Computed values

Calculations on lead germanide (PbGe₇) (Pmm2) with DFT-PBE yield a density of states N(E) averaged over approximately E_F ± 0.2 eV of 0.065 states/eV per atom.
With DFT (LDA), we obtain for ZnNSe₃ (C2/m) a formation energy of 0.2 eV/atom.
With DFT-PBE, we obtain for SrNi2GaSi (I4mm) (on the lattice of BaNi2GaSi) an average nearest-neighbor distance ⟨d_NN⟩ of 2.549 Å and a ⟨d⟩ from the Sr site to its 22 NNs of 3.681 Å.
Calculations on alpha-Sn₂P₂O₇ (P2₁/c) (-0.5% biaxial strain parallel to (001)) with MACE-MPA-0 (machine-learned potential) yield a volume of 16 Å³/atom. When unstrained Sn2P2O7 (P-1) is measured, the volume is 15.19 Å³/atom (293 K, diffraction).